Computed values

copper mercury ruthenium selenide (Cu$_2$HgRuSe$_4$) in P2$_1$ by r2SCAN+rVV10 → atomic volume 19 Å^3/atom
ZrGe7 in Pmma by r2SCAN → atomic volume 22 Å^3/atom
manganese titanium nitride (MnTiN) in P4/mmm by r2SCAN → atomic volume 11 Å^3/atom
Bi in P-3m1 by r2SCAN+rVV10 → atomic volume 38 Å^3/atom; vs experiment: Bi (R-3m): volume = 35.39 Å³/atom (diffraction)
Li-Co-Pt-Ga compound Li$_2$CoPt$_6$Ga$_3$ in I4/mmm by r2SCAN → atomic volume 14 Å^3/atom
lithium lead telluride (Li$_3$PbTe) in R-3m by r2SCAN+rVV10 → atomic volume 24 Å^3/atom
TiMo6N2S6 in R-3 by r2SCAN → atomic volume 16 Å^3/atom
Ac2NI3 in Pbcn by vdW-DF-cx → atomic volume 34 Å^3/atom
ordered Cs$_{0.5}$Rb$_{0.5}$Cu$_2$F$_6$ in P2$_1$ by r2SCAN+rVV10 → atomic volume 14 Å^3/atom
lanthanum zinc oxide (La$_2$ZnO$_4$) in P2$_1$/c, spin polarisation off by r2SCAN+rVV10 → atomic volume 15 Å^3/atom
InAl3O6 in R3 by r2SCAN → atomic volume 9 Å^3/atom
Al2 Ge2 K3 Mn5 O18 in P2$_1$ by r2SCAN+rVV10 → atomic volume 13 Å^3/atom
sodium mercury arsenide (NaHgAs) in Pnma by r2SCAN+rVV10 → atomic volume 23 Å^3/atom
Ta-Fe-Rh compound TaFe$_2$Rh in P3m1 by r2SCAN → atomic volume 14 Å^3/atom
V-Ni-Cu compound V$_2$NiCu in P4$_2$/mmc by r2SCAN → atomic volume 12 Å^3/atom
B2 Hf1 Ni5 O10 in Pnma by r2SCAN+U → atomic volume 10 Å^3/atom; vs experiment: volume = 9.78 Å³/atom (diffraction)
Sr2Mn2OSe2F2 in I4/mmm by r2SCAN → atomic volume 18 Å^3/atom
titanium manganese phosphide (TiMnP) in P-62m by r2SCAN → atomic volume 13 Å^3/atom
strontium zirconium oxide (SrZr$_2$O$_5$) in Cmcm by r2SCAN → atomic volume 16 Å^3/atom
manganese molybdenum oxide (MnMoO$_4$) in I4$_1$md by r2SCAN+U → atomic volume 11 Å^3/atom; vs experiment: MnMoO4 (C2/m): volume = 14.23 Å³/atom (diffraction)
thiospinel CuCr$_2$S$_4$ by r2SCAN → atomic volume 17 Å^3/atom; vs experiment: volume = 16.91 Å³/atom (diffraction)
lanthanum gallium oxide (LaGaO$_2$) in Cmcm, spin polarisation off by r2SCAN → atomic volume 18 Å^3/atom
zinc iron aluminum telluride (ZnFeAl$_2$Te$_6$) in P1 by r2SCAN+rVV10 → atomic volume 28 Å^3/atom
Y4B in R-3m by r2SCAN → atomic volume 29 Å^3/atom